In the lab, unstrained FeAl (Pm-3m) shows a band gap of 0 eV (metallic, no gap). According to DFT-PBE, iron monoaluminide (FeAl) (space group Pm-3m) (-2% (110) biaxial strain) has a theoretical electronic band gap of 0.00 eV.
According to optB88-vdW, ordered WSe0.25S1.75 (space group Cm) (-1% (100) biaxial strain) has a directionally averaged hole effective mass (harmonic mean) of 0.738 m_0.
According to DFT-PBEsol, ordered Hf0.75Zr0.25O2 (space group P-42m) (uniaxially strained by -1% along [001]) has a conduction-band effective mass of 0.81 m_0.
Experimentally, LiBr (Fm-3m) has a shear modulus of 15.02 GPa (NaCl structure, polycrystal, 298 K, Voigt-Reuss-Hill average of single-crystal constants, from single-crystal elastic constants), a Young's modulus of 37.67 GPa (NaCl structure, polycrystal, 298 K, Voigt-Reuss-Hill average of single-crystal constants, from single-crystal elastic constants), a C11 of 39.4 GPa (rocksalt), a C12 of 18.8 GPa (single crystal, 298 K) and a C44 of 19.1 GPa (rock salt, single crystal). According to RPBE, rock-salt lithium bromide has an isotropic shear modulus μ (Hill approximation) of 12.75 GPa, a Young's modulus (Voigt–Reuss–Hill average) of 32.22 GPa, an elastic modulus C11 of 32.67 GPa, an elastic modulus C12 of 17.76 GPa and an elastic modulus C44 of 18.26 GPa.
At the DFT (LDA) level, hafnium tantalum carbide (Hf2Ta3C5) (space group C2/m) (uniaxially strained by -3% along [010]) shows a near-Fermi-level density of states (DOS, window half-width ≈ 0.2 eV) of 0.277 states/eV per atom.
According to PBE+D3(BJ), MoO2S2W (space group P-6m2) (at p = 6 GPa) has a V/N of 13.3 Å3/atom.
According to rVV10, F2HfMoN2 (space group P-4m2) has a magnetic moment per atom of 0.33 μB/atom.
At the DFT (LDA) level, tantalum vanadium selenide (TaVSe5) (space group I4mm) shows a near-Fermi-level density of states (DOS, window half-width ≈ 0.2 eV) of 0.646 states/eV per atom.
According to r²SCAN+rVV10, HfGeTi2O8 (space group Pmm2) has an E_form of -2.95 eV atom⁻¹.
At the RPBE+D3 level, Hg2ZnTe3 (space group C2) (+1% biaxial strain in the (001) plane) shows a V/N of 30.7 Å3/atom.
At the PBE+D3(BJ) level, MoSTe (space group R3m) (+3.6% (0001) biaxial strain, out-of-plane dimension fixed) shows a wavenumber of the lowest-lying optical phonon at the Brillouin zone centre (negative if imaginary) of 158.1 cm-1.
In the lab, SiO2 (amorphous) shows an electron mass of 0.5 m_e (film, tunnelling effective mass, thermally grown thin oxide, Fowler-Nordheim tunnelling). According to DFT-r2SCAN, SiO2 (space group P6422) (-0.8% biaxial strain in the (0001) plane) has a conduction-band effective mass of 0.52 m_0.
At the HSE06@PBE level, Mg2ZnO3 (space group P-3m1) (-1.6% biaxial strain in the (0001) plane) shows a theoretical Eg^dir of 5.215 eV.
According to DFT-PBE, Mn4Pd7Ge6 (space group Im-3m) has a magnetic moment per atom of 0.99 μB/atom.
According to DFT-PBEsol, IrPtCoAl3 intermetallic (space group P4mm) has an E_form of -0.80 eV atom⁻¹.
At the PBE+U level, Rb2CrSi3O9 (space group P1) shows a magnetic moment per atom of 0.13 μB/atom.
At the DFT-PBE level, scandium gold germanide (ScAuGe) (space group F-43m) shows a Poisson's ratio (Hill) of 0.321, a longitudinal sound speed in the polycrystalline material of 4.197 km/s, a transverse acoustic velocity vT in polycrystalline form of 2.154 km/s and an elastic Debye temperature θD of 261.6 K.
According to r²SCAN+rVV10, Hf3TiO8 (space group Pm-3m) has a directionally averaged hole effective mass (harmonic mean) of 0.668 m_0.
At the PBE0@PBE level, an ultrathin sheet of CGe2O2 (+3% in-plane biaxial strain) shows a theoretical electronic band gap of 3.74 eV.
At the PET-OMAD-S (machine-learned potential) level, Hf3N8Si3 (space group P-6) shows an isotropic shear modulus μ (Hill approximation) of 50.57 GPa, a Young's modulus (Voigt–Reuss–Hill average) of 136.4 GPa, an elastic modulus C11 of 202.4 GPa, an elastic modulus C12 of 138.8 GPa, an elastic modulus C13 of 83.69 GPa and an elastic modulus C33 of 350.5 GPa.
According to PBEsol+D3(BJ), an ultrathin sheet of GaInSSe has a directionally averaged hole effective mass (harmonic mean) of 0.273 m_0.
When Y2O3 (Ia-3) is measured, the volume is 15.07 Å³/atom (298 K, diffraction). According to RPBE, yttrium(III) oxide (Y2O3) (space group R-3c) has a V/N of 15.0 Å3/atom.
According to DFT-r2SCAN, gallium indium nitride (Ga5InN6) (space group P3m1) (+1% (0001) biaxial strain) has a cell length a of 3.270 Å, a unit-cell edge length c of 15.83 Å, a theoretical density of 6.201 g/cm³, a mean distance to the closest neighbouring atom of 1.961 Å, a minimum distance from N to its nearest neighbors of 1.927 Å and a maximum first-shell N–neighbour separation r_max of 2.182 Å.
At the DFT-HSE06 level, O8Si3Zr (space group P3m1) (lattice fixed to that of TiSi3O8) shows a theoretical Eg^dir of 6.127 eV.
According to PET-OMAD-S (machine-learned potential), Ga2AlAs3 (space group P3m1) has a wavenumber of the lowest-lying optical phonon at the Brillouin zone centre (negative if imaginary) of 52.66 cm-1.
At the DFT-r2SCAN level, Sn3TeSe3S2 (space group R3) shows an E_form of -0.39 eV atom⁻¹.
According to DFT-r2SCAN, BH4InS (space group F-43m) (lattice fixed to that of InBSF4) has a near-Fermi-level density of states (DOS, window half-width ≈ 0.2 eV) of 0.178 states/eV per atom.
At the DFT (LDA) level, GeBiSb3S7 (space group P3m1) (at 0.5 GPa) shows a V/N of 22.2 Å3/atom.
According to DFT-r2SCAN, titanium tantalum niobium nitride (TiTa2Nb3N6) (space group P3m1) (+1.6% (0001) biaxial strain) has a theoretical electronic band gap of 0.00 eV.
At the DFT-PBEsol level, Ba2ZrSnO6 (space group P4/mmm) shows a wavenumber of the lowest-lying optical phonon at the Brillouin zone centre (negative if imaginary) of 83.46 cm-1, an average high-frequency dielectric constant of 4.768, an orientationally averaged refractive index in the long-wavelength limit of 2.184 and a double refraction (ne − no) of 0.005.
At the PBE+D3(BJ) level, ordered W0.5Mo0.5Se2 (space group Pmmn) (remark: doubtful: the k-points may have missed a band edge, or a crossing of bands) shows a conduction-band effective mass of 0.74 m_0.
According to MEAM (force field), LiMg intermetallic (space group P-6m2) (+0.75% (10-10) biaxial strain) has a strain-induced change in total energy of 0.147 meV per atom and a mean in-plane stress σ∥ (positive = tensile) of 0.167 GPa.